Computed values

Formula; Symmetry; System; Method; Remark; Result; experiment
Al₆CuPt; P4/mmm; at 6 GPa; BLYP; -; density of states within about 0.2 eV of the Fermi level 0.345 states/eV per atom; -
Fe3Ni; P63/mmc; at 8 GPa; CHGNet 0.3.0 (machine-learned potential); -; volume 10.1 Å³/atom; -
In₃AgAu₂Y₂Ca; Ima2; -; r2SCAN+rVV10+SOC; -; density of states within about 0.4 eV of the Fermi level 0.419 states/eV per atom; -
TaMg₂O₃; C2/m; -; LAK; doubtful: it includes the strain energy of another functional's geometry; formation energy -2.18 eV/atom; -
Sc₂SeTe₂; R3̄m; -; HSE06; -; calculated band gap 0.86 eV; -
Lu2GeSe; R-3m; -; HSE06; -; formation energy -1.46 eV/atom; -
AgAlS2; P3m1; -; HSE06; -; "lattice constant a 3.517 Å; lattice constant c 6.853 Å; density 4.500 g/cm³; mean distance to the nearest neighbour 2.411 Å; shortest distance from S to its first shell of neighbours 2.376 Å; longest distance from S to its first shell of neighbours 2.712 Å"; "a = 3.5, c = 6.84 Å (diffraction); AgAlS2 (chalcopyrite, I-42d): density 3.94 g/cm³"
SrB₂Te₄; I422; -; PBEsol; -; volume 27.3 Å³/atom; -
Ni₃Pt₄Pd; I4/mmm; (110) plane strained biaxially by +1.5%, remaining dimensions unchanged; EAM (force field); -; "energy relative to the unstrained cell 8.967 meV/atom; mean in-plane stress, positive in tension 7.019 GPa"; -
Cu₄AgPt₂Ru; R3̄m; -; MACE-MPA-0 (machine-learned potential); -; volume 13.9 Å³/atom; -
IrNb; Pnma; -; PBEsol; -; formation energy -0.46 eV/atom; -
Al₅Ti₄Pt; P4/m; -1.2% uniaxial strain parallel to [001]; EAM (force field); doubtful: it relaxed to a cell whose proportions differ from the given one's by over 8%; volume 17.2 Å³/atom; -
NiPt₂CoFe₆; P4mm; -; SevenNet-l3i5 (machine-learned potential); -; bulk modulus 172 GPa; -
Pb₂SiS₄ (lead thiosilicate); P2₁/m; -; PBEsol; -; "lowest optical phonon at the zone centre (negative if imaginary) -61.34 cm⁻¹; mean electronic relative permittivity 9.142; long-wavelength refractive index (mean over directions) 3.024"; -
ZrCuP₂; P4/nmm; -; LDA; -; "density of states within about 0.2 eV of the Fermi level 0.327 states/eV per atom; shear modulus (Hill average) 74.61 GPa; Young's modulus (Hill average) 193.5 GPa; elastic constant C11 263.8 GPa; elastic constant C12 108.4 GPa; elastic constant C13 110.7 GPa"; -
FeSrBa₂Se₆; I4/m; -; PBEsol; -; "density of states within about 0.2 eV of the Fermi level 0.272 states/eV per atom; spin polarisation near the Fermi level -64.42 %; largest spin moment on one atom 3.056 μB"; -
AlGa₆PSb₆; Imm2; -; r2SCAN; -; volume 27.5 Å³/atom; -
Sn₂Ga₃IrScY₂; Amm2; -; r2SCAN; -; formation energy -0.77 eV/atom; -
V₂Se₅; Pmmn; -; rev-vdW-DF2; doubtful: it includes the strain energy of another functional's geometry; formation energy -0.31 eV/atom; -
HfS₃ (hafnium trisulphide); P2₁/m; -3% uniaxial strain parallel to [100]; TASK; -; hole mass (harmonic mean over directions) 0.776 m_e; -
beta-plumbous oxide; Pbcm; at 2 GPa; LDA; -; calculated smallest direct gap 2.198 eV; PbO (P4/nmm) at ambient pressure: smallest direct gap 2.84 eV (300 K, optical absorption)
FeSi₂ (iron disilicide); P6/mmm; -; TM; -; magnetic moment 0.83 μB/atom; -
InCuSrS₃; Cmcm; -1.5% uniaxial strain parallel to [001]; AK13; -; calculated smallest direct gap 1.121 eV; -
BaLa2Mn2O7; Cmcm; -; r2SCAN; -; calculated gap between filled and empty bands at the mesh's k-points, which can be wider than the band gap (0 if under 0.1 eV) 0.00 eV; -